First-principles data

Task: estimate the MACE-MPA-0 (machine-learned potential) result for trigonal Ti2Si3C5 (P3m1).
Answer: Voigt–Reuss–Hill shear modulus 77.52 GPa, Young's modulus E in the Hill approximation 201.5 GPa, elastic constant C11 317.4 GPa, elastic constant C12 140.0 GPa, elastic constant C13 92.88 GPa and elastic constant C33 248.2 GPa

Q: What does r2SCAN meta-GGA give for cubic SnSiO3 (Pm-3m)?
A: The atomic volume is 9.9 A^3/atom.

Task: estimate the DFT (PBE) result for tetragonal Sr2HfSnO6 (P4/mmm) (at 4.5 GPa).
Answer: relative volume change -2.725 %

Task: estimate the DFT-LDA result for a 2D sheet of WNbTe4 (+1% biaxial strain in its plane).
Answer: density of electronic states g(E) within roughly 0.2 eV on either side of the Fermi level 0.446 states/eV per atom

Task: estimate the DFT (PBEsol) result for rhombohedral HgZnSSe (R3m).
Answer: atomic volume 23.8 A^3/atom

Task: estimate the DFT-LDA result for trigonal Sn3TeSe5 (P3m1).
Answer: heat of formation -0.31 eV per atom

Task: estimate the DFT (PBEsol) result for δ′-dititanium nitride.
Answer: density 4.923 g cm⁻³, mean nearest-neighbour distance 2.031 Å, lattice parameter along the a axis 4.108 Å, c-axis length 8.775 Å and average of the 3 shortest interatomic distances from the Ti site 2.051 Å
Experimentally, it has a = 4.149, c = 8.786 Å (powder neutron diffraction). Experimentally, Ti2N (P42/mnm) has a density of 4.91 g/cm³ (X-ray density).

Task: estimate the DFT (PBEsol) result for hexagonal HfMoN2 (P-6m2) (-1.6% uniaxial strain along [1-100]).
Answer: lattice parameter along the a axis 3.573 Å, c-axis length 4.387 Å, density 10.21 g cm⁻³, mean nearest-neighbour distance 2.072 Å, minimum distance from Hf to its nearest neighbors 2.074 Å and maximum distance from Hf to its first-shell neighbors 2.194 Å

Q: What does DFT (PBE) give for hexagonal VRh3Co3As4 (P-6m2)?
A: The maximum local spin moment is 2.350 μ_B.

Task: estimate the DFT (PBEsol) result for rhombohedral ScAgO2 (R3m).
Answer: electron effective mass 0.46 m_e

Task: estimate the rev-vdW-DF2 result for Sn2Ge2SeSTe2 (Pm) (+1.5% biaxial strain in the (001) plane) (remark: doubtful).
Answer: atomic volume 27.9 A^3/atom

Q: What does r²SCAN+rVV10 give for trigonal Ge2SbGaS5 (P3m1) (remark: doubtful: the gap is so narrow that the bands may be inverted)?
A: The electron effective mass is 0.27 m_e.